Computed values

| Crystal | Space group | measured | Functional | Result |
|---|---|---|---|---|
| Mn2TbSi2 | I4/mmm | - | r2SCAN meta-GGA | V/N 17 Å3/atom |
| NaHg2 | P6/mmm | formation enthalpy -78.24 kJ/mol (powder, 291 K, calorimetry) | r2SCAN meta-GGA | enthalpy of formation -0.3 eV atom⁻¹ |
| Be2MoC2 | P63/mmc | - | r2SCAN meta-GGA | enthalpy of formation -0.2 eV atom⁻¹ |
| SnTl3KS3 | Cc | - | r2SCAN meta-GGA | theoretical minimum direct energy gap 1.42 eV |